{"formula": "Hf2ZrCr2N5", "sg": "R3m, #160", "case": "+0.5% biaxial strain in the (0001) plane", "xc": "GGA-PBEsol", "atomic volume [Å³/atom]": 10.4}
{"formula": "MoNbTi2O8", "sg": "C2/m, #12", "case": "at 2 GPa", "xc": "GGA-PBEsol", "atomic volume [Å³/atom]": 10.8}
{"formula": "Cu4SnP4", "sg": "P-43m, #215", "xc": "r²SCAN", "atomic volume [Å³/atom]": 18.1}
{"formula": "B2NSb", "sg": "P-6m2, #187", "xc": "rev-vdW-DF2", "atomic volume [Å³/atom]": 15.4}
{"formula": "ordered Mg0.5Zn0.5O", "sg": "P3m1, #156", "xc": "rigid-ion Morse (force field)", "atomic volume [Å³/atom]": 11.8}
{"formula": "barium titanate", "sg": "Amm2, #38", "case": "+1.2% biaxial strain in the (100) plane", "xc": "GGA-PBE", "atomic volume [Å³/atom]": 13.7, "experimental value": "unstrained BaTiO3 (Amm2): volume 12.85 Å³/atom (diffraction)"}
{"formula": "cubic lead zirconate", "sg": "Pm-3m, #221", "case": "started as Pm-3m", "xc": "revTPSS", "atomic volume [Å³/atom]": 14.5, "experimental value": "PbZrO3 (Pbam): volume 14.27 Å³/atom (100 K, diffraction)"}
{"formula": "TlRbSn2I6", "sg": "P4/mmm, #123", "xc": "GGA-PBE", "atomic volume [Å³/atom]": 48.9}
{"formula": "NiVTe4", "sg": "P2_1/m, #11", "case": "+2.4% uniaxial strain along [010]", "xc": "MACE-MPA-0 (machine-learned potential)", "atomic volume [Å³/atom]": 25.9}
{"formula": "Al3AsS3", "sg": "R3m, #160", "xc": "r²SCAN", "atomic volume [Å³/atom]": 20.0}
{"formula": "KH2PO3S", "sg": "Cm, #8", "case": "+1% biaxial strain in the (010) plane", "xc": "optB88-vdW", "atomic volume [Å³/atom]": 14.1, "experimental value": "unstrained KH2PO3S (Cm): volume 14.40 Å³/atom (293 K, diffraction)"}
{"formula": "ordered Ga0.25Al0.75N", "sg": "P-43m, #215", "xc": "revPBE", "atomic volume [Å³/atom]": 11.1}
{"formula": "LaScAl2O6", "sg": "I-42m, #121", "xc": "GGA-PBEsol", "atomic volume [Å³/atom]": 10.1}
{"formula": "HfMo2ReS8", "sg": "P3m1, #156", "case": "-3% uniaxial strain along [0001]", "xc": "PBE+D3(BJ)", "atomic volume [Å³/atom]": 17.7}
{"formula": "PbSn4Se5", "sg": "I4/mmm", "case": "+2.4% biaxial strain in the (001) plane", "xc": "PET-MAD-S 1.6 (machine-learned potential)", "atomic volume [Å³/atom]": 29.1}
{"formula": "BaPCl", "sg": "Cc, #9", "case": "-1% biaxial strain in the (001) plane", "xc": "GGA-PBEsol", "atomic volume [Å³/atom]": 29.2}
{"formula": "rutile germanium dioxide", "sg": "P4_2/mnm, #136", "case": "at 10 GPa", "xc": "r2SCAN+D3(BJ)-ATM", "atomic volume [Å³/atom]": 8.9, "experimental value": "GeO2 (P42/mnm) at ambient pressure: volume 9.22 Å³/atom (diffraction)"}
{"formula": "ordered Hf0.25Zr0.25Ti0.5O2", "sg": "Pmmm, #47", "case": "-1% biaxial strain in the (001) plane", "xc": "r²SCAN", "atomic volume [Å³/atom]": 11.4}
{"formula": "AgCuSn", "sg": "I4/mmm", "xc": "PET-MAD-S 1.6 (machine-learned potential)", "atomic volume [Å³/atom]": 18.4}
{"formula": "Ta2Nb2V2C5N", "sg": "Pm", "case": "+1% biaxial strain in the (001) plane", "xc": "PET-OMat-S (machine-learned potential)", "atomic volume [Å³/atom]": 11.4}
{"formula": "Ge2N2O", "sg": "Cmc2_1, #36", "case": "+3% biaxial strain in the (001) plane", "xc": "PET-OMAD-S (machine-learned potential)", "atomic volume [Å³/atom]": 14.5, "experimental value": "unstrained Ge2N2O (Cmc21): volume 13.68 Å³/atom (diffraction)"}
{"formula": "zirconium nitride", "sg": "P6_3/mmc, #194", "xc": "PET-MAD-S 1.6 (machine-learned potential)", "atomic volume [Å³/atom]": 12.0, "experimental value": "ZrN (Fm-3m): volume 11.99 Å³/atom (diffraction)"}
{"formula": "tricobalt tetrasulfide", "sg": "Fd-3m, #227", "case": "-0.75% uniaxial strain along [001]", "xc": "MACE-MPA-0 (machine-learned potential)", "atomic volume [Å³/atom]": 14.2, "experimental value": "unstrained Co3S4 (Fd-3m): volume 14.91 Å³/atom (diffraction)"}
{"formula": "HfZr3O8", "sg": "C2/m", "case": "at 16 GPa", "xc": "GGA-PBEsol", "atomic volume [Å³/atom]": 10.3}